Calculated properties

MACE-MPA-0+D3(BJ) (machine-learned potential) gives Bi2Te3 in R-3c, no. 167 an atomic volume of 36.6 A^3/atom. In the lab, Bi2Te3 (R-3m) shows a volume of 33.95 Å³/atom (diffraction).

PET-MAD-S 1.6 (machine-learned potential) gives GaLaNY2 in P4/mmm, no. 123 a Hill shear modulus of 44.14 GPa, an E_Hill of 110.2 GPa, an elastic constant C11 of 160.5 GPa, an elastic constant C12 of 51.55 GPa, an elastic constant C13 of 31.86 GPa and an elastic constant C33 of 116.2 GPa.

PET-OMat-S (machine-learned potential) gives Al2BaPt in R3m, no. 160 an elastic constant C44 of 12.87 GPa, an isotropic Poisson ratio (VRH) of 0.292, a speed of sound (longitudinal, polycrystalline) of 3.807 km/s, a polycrystalline transverse sound velocity of 2.064 km/s and a Debye temperature (elastic) of 231.9 K.

PBEsol gives HLuSe in P-6m2, no. 187 a low-frequency dielectric constant of 14.6.

TASK predicts that TiCr5 in C2/m (-2.4% biaxial strain in the (010) plane, other dimensions held) has a computed E_gap of 0.00 eV.

r2SCAN+D3(BJ) gives Ca2Cl2S in R-3m, no. 166 a calculated density of 2.382 g cm⁻³, a mean NN distance of 2.752 angstrom, a lattice parameter along the a axis of 4.042 angstrom, a unit-cell edge length c of 27.06 angstrom and a mean distance d_avg of the 6 nearest atoms from the Ca site of 2.790 angstrom.

MACE-MPA-0 (machine-learned potential) gives Mg2CdZnS4 in Cm a min. optical phonon freq. at Γ (imag. as negative) of 52.37 1/cm.

LDA gives YClIBr in C2 an electron effective mass m* of 0.99 m_0.

LDA+SOC gives L10 MnPt a computed E_gap of 0.00 eV. Measurements on it find a band gap of 0 eV (metallic, no gap).

PBEsol predicts that IKO6Pt in P312, no. 149 (biaxial ε_∥ = +1.5%, (11-20) plane) has a strain energy E_s of 2.047 meV/atom and a mean in-plane stress σ_∥ (positive = tensile) of 1.389 GPa.

HSE06 predicts that BGaIn2P2Sb2 in Pmm2, no. 25 has an E_f of 0.02 eV per atom.

revM06 gives Hg3Te4Zn in R3m, no. 160 a computed E_gap of 1.64 eV.

mBEEF gives Al2BaSr in Amm2, no. 38 an atomic volume of 36.5 A^3/atom.

r2SCAN+D3(BJ) predicts that KRbMg2Sb2 in P4mm has a low-frequency dielectric constant of 10.6.

r2SCAN+D3(BJ) predicts that As2Se3 in P-3m1, no. 164 has a computed E_gap of 0.68 eV. In experiments on As2Se3 (P21/c), the band gap is 1.99 eV (single crystal, 10 K, electroabsorption).

PBEsol predicts that AlGaGeO4 in Cc, no. 9 has a compression modulus of 47 GPa.